Calculated properties

## CaHfO₃ in R3̄
r2SCAN meta-GGA results
theoretical min. direct gap: 5.723 eV

## Pb3SnSe3Te in R3m
B1WC results
theoretical min. direct gap: 0.762 eV

## HfS₂ in R3̄m
PBE0 results
theoretical min. direct gap: 3.730 eV

## CuGa3As2Te2 in P-4m2, +0.5% biaxial strain in the (110) plane
evGW0@r2SCAN results
theoretical min. direct gap: 0.686 eV

## hexagonal La₂O₃ in P3̄m1, -1.5% uniaxial strain parallel to [11̄00]
mBEEF results
theoretical min. direct gap: 4.547 eV
lab value: La2O3 (C-form, Ia-3): optical gap 5.6 eV (film, onset of strong absorption, UV absorption edge)

## Rb₂GeCl₂Br₄ in C2/m
HISS results
theoretical min. direct gap: 2.434 eV

## r-BN in R3m, +3% uniaxial strain parallel to [112̄0]
rMGGAC results
theoretical min. direct gap: 5.692 eV
lab value: BN (hexagonal (h-BN), P63/mmc): smallest direct gap 6.45 eV (film, doped, 300 K, photocurrent excitation spectroscopy)

## KHClI in Pm, at 4 GPa
HSE06 hybrid DFT results
theoretical min. direct gap: 4.855 eV

## Ga4SnSb2Te in I-42m, at 8 GPa
HSE06 hybrid DFT results
theoretical min. direct gap: 1.335 eV

## ScGaAlN₃ in I4mm, under uniaxial strain of +1.6% in the [001] direction, other dimensions fixed
GGA-PBEsol results
theoretical min. direct gap: 0.764 eV

## Rb₂AuCl in Cmcm
r2SCAN+SOC results
theoretical min. direct gap: 0.581 eV

## BaCdTe₂ in I4̄m2
HSE06 hybrid DFT results
theoretical min. direct gap: 1.716 eV

## Zn₃SeTe₂ in I4̄m2
HSE06@PBE results
theoretical min. direct gap: 1.984 eV

## rutile GeO2 in P42/mnm, +1% uniaxial strain along [001]
r2SCAN meta-GGA results
theoretical min. direct gap: 2.291 eV
lab value: unstrained GeO2 (rutile, P42/mnm): optical gap 5.35 eV (direct-allowed transition)

## BeMg2Zn2Te5 in R3m, -1.2% uniaxial strain along [1-100]
DSH results
theoretical min. direct gap: 3.131 eV

## ordered Sr₀.₂₅Ca₀.₇₅S in R3̄m
HSE06 hybrid DFT results
theoretical min. direct gap: 4.176 eV